Within LDA, a sheet of Sc2Te3 [R-3m] (2 layers) is found to have a calculated bandgap of 0.27 eV. Mo3S4Te2 [Cm] was studied in PBE+D3(BJ) (remark: doubtful), where its effective mass of electrons equals 0.58 m_0. Within LDA, epsilon-Au3In (remark: doubtful: it includes the strain energy of another functional's geometry) is found to have a formation energy from the elements of -0.14 eV/atom. Within PBE0@PBE, the (0 0 1) surface of moganite (silica) (d_slab = 13.7 Å) is found to have a CBM depth below vacuum of 3.70 eV. In experiments on SiO2 (amorphous), the electron affinity is 0.9 eV (300 K, approximate). A neutral Hf vacancy in ordered Hf0.5Ti0.5Se2 [P-3m1] (24-atom host supercell) was studied in r2SCAN+D3(BJ), where its mean outward displacement of first-shell atoms from the defect site equals -0.002 Å and its largest displacement magnitude among host-lattice atoms equals 0.033 Å. InTe (indium monotelluride) [R3m] was studied in PBE, where its calculated direct gap Eg,dir equals 0.207 eV. Experimentally, InTe (I4/mcm) has a band gap of 0.22 eV (polycrystal, optical absorption). An O substitutional on C in Ti2CrCN2 [P-3m1] (sublattice concentration 1/4) was studied in PBEsol, where its density of states N(E) averaged over approximately EF ± 0.4 eV equals 0.417 states/eV per atom, its spin polarization around the Fermi energy equals 6.97 %, its net spin magnetization integrated over the cell equals 7.613 μB and its maximum spin magnetic moment on a single atom equals 2.184 μB. A neutral Mn vacancy in a sheet of MnPS3 (manganese phosphorus trisulfide) (30-atom host supercell) was studied in PBEsol (remark: not the ground state), where its calculated ε(lowest unoccupied) − ε(highest occupied) equals 0.000 eV. A (010)-oriented slab of NbWO4 (niobium tungsten oxide) (~11 Å thick ({110} of the parent tetragonal lattice)) was studied in PBE, where its lattice parameter along the a axis equals 2.798 Å, its unit-cell parameter b equals 7.037 Å, its avg. NN distance rNN equals 1.976 Å and its thickness excluding van der Waals radii equals 10.00 Å. Within LDA, the (10-10) surface of TiTaC2 (titanium tantalum carbide) [R-3m] (d_slab = 5.4 Å) is found to have a density of states N(E) averaged over approximately EF ± 0.2 eV of 0.631 states/eV per atom. Within PET-OMAD-S (machine-learned potential), ordered AlP0.75As0.25 [R3m] is found to have a V/N of 21.0 Å³ per atom. Within PBEsol, the (11-20) surface of LiBiO3 (lithium bismuthate) [R-3c] (d_slab = 10.8 Å) is found to have an avg. NN distance rNN of 1.953 Å, an extent of the slab's atomic coordinates along the surface normal of 10.21 Å and a minimum distance between any two atoms of 1.860 Å. ordered Sn0.5Si2Ge0.5C2 [Cm] was studied in LDA (remark: doubtful: it includes the strain energy of another functional's geometry), where its mixing enthalpy with respect to Imm2 SnSi4Ge5 and Imm2 SnSi4C5 equals 183.5 meV per atom. Within PBE, the (001) surface of Ag2Se [P212121] (15.4 Å film) is found to have a workfunction of 5.02 eV. The (0001) surface of SrCd2P2 [P-3m1] (22.0 Å film) was studied in PW91, where its CBM depth below vacuum equals 3.41 eV. A 2D slab of SnGeNBr was studied in SevenNet-0 (machine-learned potential) (remark: doubtful: it relaxed to a cell whose proportions differ from the given one's by over 8%), where its formation energy from the elements equals -0.13 eV/atom. Within PBEsol, B20 PtAl [P213] (remark: doubtful: it includes the strain energy of another functional's geometry) is found to have a formation energy from the elements of -1.04 eV/atom. When it is measured, the formation enthalpy is -47.95 kcal/mol, or -1.04 eV/atom (298 K). Within r2SCAN, omega-phase titanium is found to have a density of states N(E) averaged over approximately EF ± 0.2 eV of 0.806 states/eV per atom and a ⟨vF⟩ of 2.163 10⁵ m/s. Al2AsP [P4/mmm] was studied in rSCAN, where its mixing enthalpy with respect to Fm-3m AlAs and Fm-3m AlP equals 18.90 meV per atom. CsI3 (cesium triiodide) [Pnma] was studied in PBEsol+D3(BJ), where its calculated direct gap Eg,dir equals 1.915 eV. In the lab, it shows a band gap of 1.79 eV (single crystal). Neutral H at an interstitial site in fcc platinum (27-atom host supercell) was studied in LDA (remark: doubtful), where its density of states N(E) averaged over approximately EF ± 0.4 eV equals 1.440 states/eV per atom. Within r2SCAN, PtNiGeSi [P2_1/m] is found to have a minimum distance between any two atoms of 2.346 Å. ordered HgSe0.25Te0.75 [Pmm2] was studied in PBEsol (remark: doubtful), where its G_VRH equals 12.99 GPa, its aggregate Young's modulus Y (VRH) equals 35.46 GPa, its Poisson's ratio (Voigt–Reuss–Hill average) equals 0.365, its speed of sound (longitudinal, polycrystalline) equals 2.780 km/s, its speed of sound (shear waves, polycrystal) equals 1.281 km/s and its Debye temperature derived from elastic moduli equals 133.8 K. Within PET-OMat-S (machine-learned potential), PdNiSi2 (palladium nickel silicide) [P2_1] is found to have a lowest Γ-point phonon frequency excluding acoustic modes (imaginary reported as negative) of 74.69 1/cm.